Computed values

Task: estimate the PET-OMat-S (machine-learned potential) result for GaAl2AsSb2 [Imm2] (P = 4.5 GPa) (remark: without LO-TO splitting).
Answer: highest optical phonon frequency at Γ 372 cm^-1

Q: What does SevenNet-0 (machine-learned potential) give for TaCo2Al [P4/mmm] (remark: without LO-TO splitting)?
A: The highest optical phonon frequency at Γ is 244 cm^-1.

Task: estimate the SevenNet-l3i5 (machine-learned potential) result for Th5Sn3 [P63/mcm] (remark: without LO-TO splitting).
Answer: highest optical phonon frequency at Γ 132 cm^-1

Q: What does DFT-PBEsol give for SrAlSn [P63/mmc] (constrained to the SrGaSn lattice) (remark: without LO-TO splitting)?
A: The highest optical phonon frequency at Γ is 298 cm^-1.

Q: What does PET-OMat-S (machine-learned potential) give for HfCuAl [F-43m] (remark: without LO-TO splitting)?
A: The highest optical phonon frequency at Γ is 282 cm^-1.

Task: estimate the DFT-PBEsol result for Lu2Si2O7 [C2/m] (-1.2% uniaxial strain along [100]) (remark: without LO-TO splitting).
Answer: highest optical phonon frequency at Γ 1107 cm^-1

Task: estimate the CHGNet 0.3.0 (machine-learned potential) result for zinc-blende BP (remark: without LO-TO splitting).
Answer: highest optical phonon frequency at Γ 508 cm^-1
When it is measured, the highest zone-centre phonon is 794 cm⁻¹ (zinc blende, 300 K, Raman scattering).

Task: estimate the PET-OMat-S (machine-learned potential) result for Ga3Sb3N4As2 [Cm] (remark: without LO-TO splitting).
Answer: highest optical phonon frequency at Γ 620 cm^-1

Q: What does MACE-MPA-0 (machine-learned potential) give for MnFeGa2F10 [C2/m] (remark: without LO-TO splitting)?
A: The highest optical phonon frequency at Γ is 597 cm^-1.

Q: What does vdW-DF2 give for CdI2-type MgI2 [P-3m1] (+1.2% (0001) biaxial strain) (remark: without LO-TO splitting)?
A: The highest optical phonon frequency at Γ is 242 cm^-1.

Q: What does CHGNet 0.3.0 (machine-learned potential) give for NaNO2 [Imm2] (remark: doubtful: it relaxed to a cell whose proportions differ from the given one's by over 8%; without LO-TO splitting)?
A: The highest optical phonon frequency at Γ is 1275 cm^-1.
As measured, it has a highest zone-centre phonon of 1327 cm⁻¹ (powder, Raman).

Task: estimate the PET-MAD-S 1.6 (machine-learned potential) result for wurtzite ZnS [P63mc] (remark: without LO-TO splitting).
Answer: highest optical phonon frequency at Γ 334 cm^-1
Experiment gives ZnS (F-43m) a highest zone-centre phonon of 277 cm⁻¹ (Raman scattering at room temperature).

Task: estimate the GFN1-xTB (tight binding) result for Ge5Si [P3m1] (-1% biaxial strain in the (0001) plane) (remark: without LO-TO splitting).
Answer: highest optical phonon frequency at Γ 330 cm^-1

Task: estimate the PBE+D3(BJ) result for Ga2SeS [R3m] (remark: without LO-TO splitting).
Answer: highest optical phonon frequency at Γ 331 cm^-1
Measurements on GaSe0.5S0.5 (alloy, layered hexagonal, P63/mmc) find a highest zone-centre phonon of 340 cm⁻¹ (Raman spectroscopy).

Task: estimate the DFT-PBEsol result for w-BN (remark: without LO-TO splitting).
Answer: highest optical phonon frequency at Γ 1116 cm^-1
Measurements on BN (hexagonal, P63/mmc) find a highest zone-centre phonon of 1370 cm⁻¹ (Lorentz oscillator parameters from literature infrared data).

Q: What does MACE-MPA-0 (machine-learned potential) give for WAs2 [P63/mmc] (remark: without LO-TO splitting)?
A: The highest optical phonon frequency at Γ is 280 cm^-1.

Q: What does DFT-PBEsol give for LaCuOS [P4/nmm] (remark: without LO-TO splitting)?
A: The highest optical phonon frequency at Γ is 464 cm^-1.

Task: estimate the PET-OMat-S (machine-learned potential) result for LaNbCoAu [Amm2] (remark: without LO-TO splitting).
Answer: highest optical phonon frequency at Γ 178 cm^-1

Task: estimate the MACE-MPA-0 (machine-learned potential) result for SiSn [C2/c] (remark: without LO-TO splitting).
Answer: highest optical phonon frequency at Γ 386 cm^-1

Task: estimate the DFT-PBEsol result for HgS [F-43m] (on the lattice of HgSe) (remark: without LO-TO splitting).
Answer: highest optical phonon frequency at Γ 122 cm^-1
As measured, HgS (F-43m) has a highest zone-centre phonon of 177 cm⁻¹ (film, optical spectra).

Task: estimate the DFT-PBE result for NiAs-type PdSb (+3% (10-10) biaxial strain) (remark: without LO-TO splitting).
Answer: highest optical phonon frequency at Γ 159 cm^-1

Q: What does DFT-PBEsol give for hcp K (remark: without LO-TO splitting)?
A: The highest optical phonon frequency at Γ is 78 cm^-1.

Q: What does rVV10 give for Sc2Ge2Te5 [P-3m1] ((0001) plane strained biaxially by -3%, remaining dimensions unchanged) (remark: without LO-TO splitting)?
A: The highest optical phonon frequency at Γ is 246 cm^-1.

Task: estimate the DFT (LDA) result for Y2Ge2Te5 [P-3m1] (remark: without LO-TO splitting).
Answer: highest optical phonon frequency at Γ 197 cm^-1